Simulation summary

MACE-MPA-0 (machine-learned potential) run on KTlSSe (space group I2₁2₁2₁) (remark: without LO-TO splitting) finished: highest-frequency Γ mode without LO–TO splitting = 270 1/cm
HISS run on R-niobium pentoxide, -1% uniaxial strain along [001] finished: volume = 14 Å^3/atom [lab value: unstrained Nb2O5 (C2/m): volume = 14.64 Å³/atom (diffraction)]
evGW@r2SCAN run on NaCl-type cadmium sulfide, +2% biaxial strain in the (001) plane, other dimensions held finished: calculated lowest direct band-gap energy E_dir = 2.598 eV [lab value: unstrained CdS (wurtzite, P63mc): band gap = 2.42 eV (at Γ)]
AM05 run on Cd₆TeS₄Se (space group Cm) (remark: doubtful: it includes the strain energy of another functional's geometry) finished: E_form = -0.6 eV atom⁻¹
r2SCAN+D3(BJ) run on In2S2Se (space group I41md) finished: highest zone-center phonon frequency of the computed cell = 354.4 1/cm
PBEsol+DMFT run on MoCo₂ (space group Cmcm), at 5 GPa finished: largest screened d-shell local moment in the paramagnetic phase = 0.252 μB, max. instantaneous d moment = 1.756 μB, quasiparticle mass enhancement = 1.474
r2SCAN+SOC run on TiNbZn (space group Imm2), on the lattice of TiNbAl finished: average DOS within approximately ±0.2 eV of the Fermi level = 0.652 states/eV per atom, average v_F = 3.458 10⁵ m/s
PBEsol+SOC run on TiAg₃ (space group P6₃/mmc), +2% biaxial strain in the (0001) plane, other dimensions held finished: total magnetic moment per atom = 0.3 μB per atom
r²SCAN run on potassium nitrate (KNO₃) (space group R3m), +1% biaxial strain in the (10-10) plane, other dimensions held (remark: doubtful) finished: average electron effective mass = 2.76 m_e
PET-OMat-S (machine-learned potential) run on corundum-type titanium(III) oxide (space group R3̄c) finished: highest zone-center phonon frequency of the computed cell = 490.4 1/cm
rVV10 run on antimony tetroxide (SbO₂) (space group C2/m) finished: volume = 15 Å^3/atom [lab value: SbO2 (Pna21): volume = 12.83 Å³/atom (diffraction)]
r2SCAN+rVV10 run on Hf2NbS3Te3 (space group P3m1) finished: wavenumber of the lowest-lying optical phonon at the Brillouin zone centre (negative if imaginary) = 18.67 1/cm